Computed values

Crystal, Space group, System, Functional, Remark, Result, observed
Zn2Na3SbO6, C2/m, -, "a photodiode's simulation (drift-diffusion, with HSE06's gap and AMSET on r2SCAN's bands)", -, photodiode bandwidth 6.52 GHz; bandwidth-efficiency product 6.52 GHz; saturation current density 476.7 A/cm²; quantum efficiency at 193 nm 100 %, -
orthorhombic platinum monogermanide, -, -, linear response in r2SCAN, -, electron-phonon coupling λ in r2SCAN 0.37, -
ZnInON, Pca21, -, r2SCAN meta-GGA, -, lattice thermal conductivity in its best direction at 300 K by the Boltzmann equation in r2SCAN 27.45 W/(m K), -
InAg2BS4, I-4, "gap: HSE06, wavelength: 248, thickness: 500", "r2SCAN with independent particles and HSE06's gap, where absorption reaches 1 per μm", "by direct transitions alone, 0.33 eV above the indirect gap", photon energy at which absorption reaches 1 per μm 2.50 eV, -
CuAu-ordered Ga2SbAs, P-4m2, -, r2SCAN+rVV10, -, density 5.49 g/cm³; energy above competing phases 35 meV/atom; cohesive energy 3.27 eV/atom, -
TiSrN2, P4/nmm, -, r2SCAN+rVV10, -, volume 14.4 Å³ per atom, -
hexagonal Li2O2, P63/mmc, -, r2SCAN+U+rVV10, -, calculated band gap 2.81 eV, "optical gap = 3.0 eV (powder, 295 K, UV/Vis diffuse reflectance)"
γ-sodium ferrite, -, -, Boltzmann equation in r2SCAN+U, -, "share of the lattice thermal conductivity that is tunnelling between modes at 300 K by the Boltzmann equation in r2SCAN+U 12.30 %; mean width of the phonons, as a share of their frequency, in r2SCAN+U at 300 K 3.5 %", -
murdochite-type MnMg6O8, -, -, r2SCAN+U, -, largest atomic moment 2.65 μB; magnetisation 0.00 T; lead of parallel spins over the best other order -2 meV per magnetic atom, -
BeHg3S4, I-42m, -, r2SCAN meta-GGA, -, net moment 0.00 μB per atom, -
murdochite-type MnNi6O8, Fm-3m, -, Boltzmann equation in the hybrid HSE06, -, "share of the lattice thermal conductivity that is tunnelling between modes at 300 K by the Boltzmann equation in HSE06 3.40 %; mean width of the phonons, as a share of their frequency, at 300 K by the Boltzmann equation in HSE06 1.79 %", -
Cs2Cu2TiSe4, P42/mcm, -, r2SCAN+rVV10, -, energy of formation -1.15 eV per atom, -
Ti2Mo3, I4/mmm, spin-orbit: if heavy, isotropic Eliashberg theory in r2SCAN, -, superconducting temperature by isotropic Eliashberg theory 13.2 K, "Ti0.4Mo0.6 (alloy, β, Im-3m): superconducting temperature = 1.4 K (polycrystal, quenched from 1100 °C, magnetic)"
Na5AsS4Br2, Amm2, -, "r2SCAN with independent particles and HSE06's gap, at 589 nm", -, "birefringence at 589 nm, if that lies below the direct gap 0.043; refractive index at 589 nm, if that lies below the direct gap 1.92", -
AlCd4Y5, P4/mmm, -, r2SCAN meta-GGA, -, root-mean-square Fermi velocity 3.82 10⁵ m/s; plasma frequency along a 3.48 eV; plasma frequency along b 3.48 eV; plasma frequency along c 2.49 eV, -
Rb2KScF6, I4/m, -, HSE06 hybrid DFT, -, calculated band gap 8.83 eV, -
Ta3Mo5, Immm, -, r2SCAN meta-GGA, -, energy of formation -0.19 eV per atom, -
ε-silver vanadium oxide, -, -, Boltzmann equation in r2SCAN, -, "share of the lattice thermal conductivity that is tunnelling between modes at 300 K by the Boltzmann equation in r2SCAN 32.68 %; ratio of the best direction's lattice thermal conductivity to the worst's at 300 K by the Boltzmann equation in r2SCAN 2.91; lattice thermal conductivity in its worst direction at 300 K by the Boltzmann equation in r2SCAN 1.08 W/(m K); mean width of the phonons, as a share of their frequency, at 300 K by the Boltzmann equation in r2SCAN 6.23 %; mean lattice thermal conductivity at 300 K by the Boltzmann equation in r2SCAN 1.89 W/(m K)", -
Sc5Ru3, P63/mcm, -, r2SCAN meta-GGA, -, calculated band gap 0.00 eV, -
strontium lanthanum aluminate, Cmcm, -, "r2SCAN with the gap of HSE06, with independent particles", -, highest principal refractive index at 450 nm 2.01, -
L21 InAu2Y, -, -, r2SCAN meta-GGA, -, resistivity at 300 K of a square wire 8 nm wide in r2SCAN 32.9 μΩ cm, -
Ba3Ga3NbSi2O14, P321, -, r2SCANh, -, net moment 0.00 μB per atom, -
Y4NiAu3, Amm2, -, r2SCAN meta-GGA, -, shear modulus 23 GPa; Young's modulus 63 GPa, -
(10-13)-oriented D019 Ir3W surface, P63/mmc, -, r2SCAN meta-GGA, -, surface energy 3.16 J/m², -
Cu3PSe2S2, C2, "temperature: 300, mass of: P, mass: 74.9", "Boltzmann equation in r2SCAN, with P's mass set to 74.9", -, "mean lattice thermal conductivity at 300 K by the Boltzmann equation in r2SCAN, with one element's mass changed 3.24 W/(m K); lattice thermal conductivity in its best direction at 300 K by the Boltzmann equation in r2SCAN, with one element's mass changed 3.61 W/(m K); lattice thermal conductivity in its worst direction at 300 K by the Boltzmann equation in r2SCAN, with one element's mass changed 2.87 W/(m K); ratio of the best direction's lattice thermal conductivity to the worst's at 300 K by the Boltzmann equation in r2SCAN, with one element's mass changed 1.26; mean lattice thermal conductivity with one isotope of each element at 300 K by the Boltzmann equation in r2SCAN, with one element's mass changed 3.25 W/(m K); mean width of the phonons, as a share of their frequency, at 300 K by the Boltzmann equation in r2SCAN, with one element's mass changed 4.08 %", -
Mo2Ba3O9, R-3c, -, HSE06 hybrid DFT, -, calculated least direct gap 4.27 eV, -
Fe13Ge2, C2/m, (11-1) surface, r2SCAN meta-GGA, -, surface energy 2.32 J/m², -
Ti8ON3, P2/m, -, r2SCAN meta-GGA, -, density 4.99 g/cm³; energy above competing phases 8 meV/atom; cohesive energy 6.14 eV/atom; states at Fermi level 0.38 per eV per atom, -
CsGaS2-mC16, C2/c, -, r2SCAN meta-GGA, -, lattice thermal conductivity along a at 300 K by the Boltzmann equation in r2SCAN 0.94 W/(m K); lattice thermal conductivity along b at 300 K by the Boltzmann equation in r2SCAN 0.46 W/(m K); lattice thermal conductivity along c at 300 K by the Boltzmann equation in r2SCAN 3.57 W/(m K); free path beyond which half of the heat is carried at 300 K by the Boltzmann equation in r2SCAN 8.8 nm; mean lattice thermal conductivity with one isotope of each element at 300 K by the Boltzmann equation in r2SCAN 1.55 W/(m K); share of the heat-carrying phonons' scattering that is by four-phonon collisions at 300 K by the Boltzmann equation in r2SCAN 21.0 %, -
RhSrP, Pnma, -, r2SCAN+rVV10, -, net moment 0.00 μB per atom, -
NiK2P2, Cmcm, "plane: (0 0 1), donors: 5, acceptors: 5, bias: 0.3, permittivity: 12.7", r2SCAN with spin-orbit coupling, -, calculated excess of its least direct gap over that gap 0.05 eV; density-of-states mass of the n side's electrons 5.00 mₑ, -
cadmium tin phosphide chalcopyrite, -, -, "HSE06 with spin-orbit coupling where it matters, over all directions", -, mean electron mass 0.09 electron masses, "electron mass = 0.036 m_e (chalcopyrite, 300 K)"